Computed values

Q: What does HSE give for SiGe₃N₄O₂ (P1, No. 1) (+1.5% biaxial strain in the (001) plane)?
A: The cell parameter a is 5.129 Å, the cell length b is 5.506 Å, the cell length c is 5.403 Å, the crystallographic density D_x is 4.076 g cm⁻³, the avg. NN distance r_NN is 1.729 Å and the minimum first-shell distance around N is 1.731 Å.

Q: What does r²SCAN give for lithium tantalum sulfide (LiTaS₃) (Pnma, No. 62) (+3% biaxial strain in the (010) plane)?
A: The cell parameter a is 6.258 Å, the cell length b is 11.00 Å, the cell length c is 5.909 Å, the crystallographic density D_x is 4.637 g cm⁻³, the avg. NN distance r_NN is 2.339 Å and the minimum first-shell distance around Li is 2.563 Å.

Q: What does GGA-PBEsol give for Ce₃Pt₄Ge₂Si₂ (Immm, No. 71) (at 4.5 GPa)?
A: The cell parameter a is 3.913 Å, the cell length b is 4.154 Å, the cell length c is 24.95 Å, the crystallographic density D_x is 11.48 g cm⁻³, the avg. NN distance r_NN is 2.573 Å and the minimum first-shell distance around Ge is 2.425 Å.

Q: What does HSE give for magnesium carbide (MgC₂) (P4₂/mnm, No. 136) (+1.5% biaxial strain in the (110) plane)?
A: The cell parameter a is 3.947 Å, the cell length c is 5.016 Å, the crystallographic density D_x is 2.054 g cm⁻³, the avg. NN distance r_NN is 1.553 Å, the minimum first-shell distance around C is 1.244 Å and the largest C–ligand distance in the first coordination shell is 1.248 Å.
Measurements on unstrained MgC2 (P42/mnm) find a = 3.934, c = 5.021 Å (powder, diffraction). Measurements on unstrained MgC2 (tetragonal, P42/mnm) find a density of 2.07 g/cm³.

Task: estimate the r2SCAN+D3(BJ) result for C2As2F12N2Te4 (P21/c) (at 2 GPa).
Answer: cell parameter a 6.247 Å, cell length b 10.14 Å, cell length c 12.59 Å, crystallographic density D_x 4.234 g cm⁻³, avg. NN distance r_NN 1.799 Å and minimum first-shell distance around C 1.155 Å

Q: What does r²SCAN give for nickeline (NiAs) (+1.5% biaxial strain in the (0001) plane)?
A: The cell parameter a is 3.656 Å, the cell length c is 4.948 Å, the crystallographic density D_x is 7.748 g cm⁻³, the avg. NN distance r_NN is 2.446 Å, the minimum first-shell distance around As is 2.446 Å and the largest As–ligand distance in the first coordination shell is 2.446 Å.
Experiment gives unstrained NiAs (NiAs type, P63/mmc) a = 3.61, c = 5.02 Å. Experiment gives unstrained NiAs (nickeline, P63/mmc) a density of 7.78 g/cm³ (from specific gravity).

Q: What does r2SCAN+D3(BJ) give for Hf₃S₂Se₂Te₂ (P3m1, No. 156)?
A: The cell parameter a is 3.766 Å, the cell length c is 18.96 Å, the crystallographic density D_x is 7.221 g cm⁻³ and the avg. NN distance r_NN is 2.653 Å.

Task: estimate the r2SCAN+D3(BJ) result for W₂MoS₂Se₂Te₂ (P3m1, No. 156).
Answer: cell parameter a 3.319 Å, cell length c 20.48 Å, crystallographic density D_x 7.995 g cm⁻³, avg. NN distance r_NN 2.554 Å, minimum first-shell distance around W 2.442 Å and largest W–ligand distance in the first coordination shell 2.535 Å

Q: What does HSE06+D3 give for C₈H₆S₂ (P2₁/c, No. 14) (-1.5% uniaxial strain along [001])?
A: The cell parameter a is 8.593 Å, the cell length b is 5.853 Å, the cell length c is 8.058 Å, the crystallographic density D_x is 1.447 g cm⁻³, the avg. NN distance r_NN is 1.195 Å and the minimum first-shell distance around H is 1.079 Å.
Experimentally, C8H6S2 (P21/c) has a = 7.734, b = 5.729, c = 8.933 Å (single crystal, 133 K, single-crystal X-ray diffraction, on the paper's own axes).

Task: estimate the GGA-PBEsol result for radium oxide (RaO) (Fm-3m, No. 225).
Answer: cell parameter a 5.674 Å, crystallographic density D_x 8.801 g cm⁻³, avg. NN distance r_NN 2.837 Å and min. NN distance for Ra 2.837 Å

Q: What does r2SCAN+D3(BJ) give for C₁₂H₁₂Br₄CuN₂ (P-1, No. 2)?
A: The cell parameter a is 6.757 Å, the cell length b is 7.495 Å, the cell length c is 8.424 Å, the crystallographic density D_x is 2.516 g cm⁻³, the avg. NN distance r_NN is 1.314 Å and the minimum first-shell distance around Cu is 2.417 Å.
In experiments on C12H12Br4CuN2 (P-1), a = 6.244, b = 7.459, c = 9.59 Å (single crystal, 120 K, single-crystal X-ray diffraction, on the paper's own axes).

Q: What does r2SCAN+D3(BJ) give for C₁₀H₁₀Cl₄N₂Pt (C2/m, No. 12) (at 3 GPa)?
A: The cell parameter a is 9.588 Å, the cell length b is 11.38 Å, the cell length c is 6.611 Å, the crystallographic density D_x is 2.971 g cm⁻³, the avg. NN distance r_NN is 1.319 Å and the minimum first-shell distance around Cl is 2.294 Å.
As measured, C10H10Cl4N2Pt (C2/m) has b = 11.695 Å (single crystal, 173 K, single-crystal X-ray diffraction, on the paper's own axes).